Calculated properties

Sr3SeTe2 in P-3m1 by PBEsol → volume 34 Å³ per atom
Ca2ZnF6 in P-3m1 by PBEsol → volume 12 Å³ per atom
Ba2ScO3Cl in P4/nmm by r²SCAN+D3(BJ) → volume 19 Å³ per atom
BaO2 in Immm by MACE-MPA-0 (machine-learned potential) → volume 19 Å³ per atom [measured: BaO2 (I4/mmm): volume = 16.52 Å³/atom (diffraction)]
MnWB4 in Immm by LDA (remark: doubtful) → volume 8 Å³ per atom
YCuSTe in R-3m by LDA → volume 22 Å³ per atom
AlMoPt6 in P4/mmm by r2SCAN → volume 15 Å³ per atom
Zr6CuAg in Pm-3 by MACE-MPA-0 (machine-learned potential) → volume 20 Å³ per atom
TaPt2 in Cmcm, -0.75% uniaxial strain parallel to [100] by PBEsol → volume 16 Å³ per atom [measured: unstrained TaPt2 (Cmcm): volume = 15.90 Å³/atom (diffraction)]
WRuPtNi in I-4m2 by r²SCAN+rVV10 → volume 14 Å³ per atom
BaMgPt2Si in I-4m2 by SCAN → volume 21 Å³ per atom
Zr4CdGa in I422, +2% uniaxial strain along [110] by MACE-MPA-0 (machine-learned potential) → volume 22 Å³ per atom
indium monoselenide in Pnnm by r2SCAN → volume 28 Å³ per atom
ZrWS2Te2 in P3m1 by r²SCAN+rVV10 → volume 24 Å³ per atom
LuSbO4 in P2/c by AM05 → volume 12 Å³ per atom
Li2TlI3 in P-4m2 by PET-MAD-S 1.6 (machine-learned potential) → volume 34 Å³ per atom